Crystal	Symmetry	System	Theory	Result	expt.
MoO₃	P31c, #159	-	r²SCAN+rVV10	total magnetic moment per atom 0.00 μ_B/atom	-
InNaSBr₂	C2/c, #15	-	r²SCAN+rVV10	total magnetic moment per atom 0.00 μ_B/atom	-
KSrIr	P-3m1	-	time-dependent LDA	TDDFT principal electron energy-loss peak position 8.6 eV	-
VO₃H	Cc, #9	-	r²SCAN+rVV10	wavenumber of the softest optical phonon 69 cm⁻¹; highest Γ-point phonon frequency including LO–TO splitting 3400 cm⁻¹	-
VNbRb₂O₆	P2₁/m, #11	-	DFT (PBEsol)	theoretical smallest direct gap 2.28 eV	-
tetragonal MoGe₂	-	-	DFT (r2SCAN)	r2SCAN plasma frequency 2.16 eV; r2SCAN square-wire resistivity ρ (w = 8 nm, T = 300 K) 38.9 uOhm cm; ρph(77 K) from Ziman's formula with r2SCAN 2.88 uOhm cm; temperature coefficient of the phonon-limited resistivity at 300 K in r2SCAN 0.38 % per K; τ_Drude (300 K, r2SCAN) 39.2 fs; ratio of the largest to the smallest principal resistivity calculated with r2SCAN 1.66	-
AgLuSe₂	P-42₁m, #113	start: r²SCAN	GW (G0W0 from r²SCAN)	theoretical energy band gap 2.07 eV	-
La3PbO	Pm-3m	-	anisotropic Eliashberg theory in r²SCAN	Tc within anisotropic Migdal-Eliashberg theory at the r2SCAN level 4.2 K	-
Ga₂Na₂S₃	C2/m, #12	-	DD-RSH-CAM with spin-orbit coupling	theoretical DD-RSH-CAM direct–fundamental gap difference Eg,dir − Eg 0.00 eV	-
Cs₂GeI₄	Fmm2, #42	-	HSE06 with spin-orbit coupling	difference between the direct and fundamental band gaps (HSE06+SOC) 0.00 eV; Eg(HSE06) − Eg(HSE06+SOC) 0.13 eV	-
ThLuP₂	P4/mmm, #123	-	DFT (r2SCAN)	calculated density 8.28 g/cm3; E_coh 5.98 eV atom⁻¹; electronic density of states at the Fermi level N(EF) 0.322 per eV per atom	-
Be₂Bi₂O₅	C2/c, #15	-	DFT (r2SCAN)	V/N 11.7 A^3/atom	-
Rb₃Sb₂Cl₉	P-3m1, #164	-	r²SCAN+rVV10	calculated density 3.17 g/cm3; E_coh 3.07 eV atom⁻¹	-
HgScGaI6	P312	-	hybrid DFT (HSE06)	theoretical energy band gap 1.49 eV	-
RbAgI₄O₁₂	P1, #1	-	DFT (r2SCAN)	ion-clamped dielectric constant (r²SCAN) 4.24	-
Li3ScP2	P-3m1	-	hybrid DFT (HSE06)	theoretical energy band gap 0.44 eV	-
In₂ZnTe₄	I-4, #82	temperature: 300, bands: hse06, carriers: electrons, doping: 19	derived from HSE06 and from r²SCAN's bands fitted to HSE06's (with spin-orbit coupling)	theoretical energy gap including spin-orbit interaction 1.45 eV	band gap = 1.4 eV (roughly, a direct gap, at an unstated temperature, by optical absorption)
InHgMg	I4mm, #107	-	DFT (r2SCAN)	total magnetic moment per atom 0.00 μ_B/atom	-
Mg4Nb2O9	P-3c1	-	hybrid DFT (HSE06)	E_f -2.84 eV atom⁻¹	formation enthalpy = -4424 kJ/mol (powder, DSC heat of reaction of MgO with Nb2O5)
Sc₄NaSe₅	I4/m, #87	-	r²SCAN+rVV10, for the best-conducting or the mean polarisation	energy of the lowest-lying plasmon mode for the most conducting or the mean polarization 1.98 eV	-
GaPd₃	Pm-3m, #221	-	DFT (LDA)	V/N 14.0 A^3/atom	-
PtRh₆Li₄Ge₆	Im-3m, #229	-	DFT (r2SCAN)	calculated density 8.26 g/cm3; formation energy with respect to competing phases 128 meV per atom; E_coh 4.49 eV atom⁻¹; electronic density of states at the Fermi level N(EF) 0.51 per eV per atom	-
PbIrCsH₆	R3m, #160	-	DFT (r2SCAN)	V/N 16.5 A^3/atom	-
Co2MnSn	Fm-3m	-	DFT (PBE)	E_f -0.08 eV atom⁻¹	formation enthalpy = -62.5 kJ/mol (give or take 0.029, at 298 K, by direct synthesis calorimetry)
CaMg2Bi2	P-3m1	temperature: 300	Boltzmann equation in PET-MAD (on a structure that the potential relaxed and DFT didn't)	phonon mean-free-path at a normalised accumulated thermal conductivity of 0.5 at 300 K (Peierls–Boltzmann equation, ML interatomic potential) 54.4 nm	-
TiGeF₆	R-3, #148	-	r²SCAN+rVV10	V/N 13.6 A^3/atom	-
BaLi₂Te₂	I4/mmm, #139	-	DFT (r2SCAN)	V/N 28.8 A^3/atom	-
LaBiO2Te	P4/nmm	-	r²SCAN+rVV10	V/N 21.0 A^3/atom	-
LaCuO3	Pm-3m	-	DFT (r2SCAN)	E_f -2.25 eV atom⁻¹	-
LiScPt2	Fm-3m	-	DFT (r2SCAN)	V/N 15.5 A^3/atom	-
AcSrO₂I	Cmcm, #63	-	hybrid DFT (HSE06)	E_f -2.90 eV atom⁻¹	-
CdTlAsTe₃	Pc, #7	-	DFT (r2SCAN)	calculated density 6.39 g/cm3; formation energy with respect to competing phases 62 meV per atom; E_coh 2.37 eV atom⁻¹	-